Computed values

formula, symmetry, case, method, remark, result, experiment
Na2LiNbO4, "P-6m2, #187", -, SevenNet-l3i5 (machine-learned potential), -, ΔHf -1.8 eV per atom, -
BaCaF4, "P4/mmm, #123", +3% biaxial strain in the (001) plane, GGA-PBE, -, E_strain 9.542 meV/atom; average of the two in-plane principal stresses (tension taken as positive) 3.152 GPa, -
RbMg2AsS, "I-4m2, #119", -, r²SCAN0, -, calculated bandgap 2.5 eV, -
Ge5Si11, "Pm, #6", -1% biaxial strain in the (001) plane, GGA-PBE, -, average volume per atom 21 Å3/atom, -
Cs2LiInCl6, "P4/mmm, #123", -, HSE06@PBE, -, calculated minimum direct band gap 2.544 eV, -
Hf2ZrSnO8, "P-4m2, #115", -, SevenNet-l3i5 (machine-learned potential), -, lowest optical phonon frequency at Γ (imaginary shown as negative) -46.55 cm^-1, -
Te2MoO9, Cmmm, -, SevenNet-0 (machine-learned potential), -, lowest optical phonon frequency at Γ (imaginary shown as negative) -284.5 cm^-1, -
Ag2Cu2Al, "Immm, #71", -, r²SCAN, -, average volume per atom 14 Å3/atom, -
beta-Cu2HgI4, "I-42m, #121", -2.4% biaxial strain in the (100) plane, r²SCAN, -, average volume per atom 33 Å3/atom, unstrained Cu2HgI4 (I-42m): volume = 32.45 Å³/atom (diffraction)
B2 NiMn, -, +1.5% shear strain between [001] and [110], MEAM (force field), -, E_strain 0.751 meV/atom; shear component of the stress tensor 1.373 GPa, -
CdSn5O6, "P4mm, #99", on the lattice of MgSn5O6, HSE06@PBE, -, calculated bandgap 0.5 eV, -
InTe, P-6m2, -, PBE+D3(BJ), -, total-energy difference E − E_C2/m 3.27 meV/atom, -
TiNb2MoN4, "P3m1, #156", -, GGA-PBEsol, without LO-TO splitting, highest phonon wavenumber at q = 0 (without LO–TO splitting) 614 cm^-1, -
CO2, P42/mnm, at 9 GPa, PET-OMAD-S+D3(BJ) (machine-learned potential), -, average volume per atom 8 Å3/atom, "CO2 (Pa-3) at ambient pressure: volume = 14.82 Å³/atom (150 K, diffraction)"
SbVS4, "P63/mmc, #194", no spin, PBE+D3(BJ), -, density of states N(E) averaged over approximately EF ± 0.4 eV 0.645 states/eV per atom; ΔE with respect to the FM-initialized state 74.31 meV per V atom, -
Hf2W2N5, C2/m, -, SCAN, doubtful: it includes the strain energy of another functional's geometry, ΔHf -1.1 eV per atom, -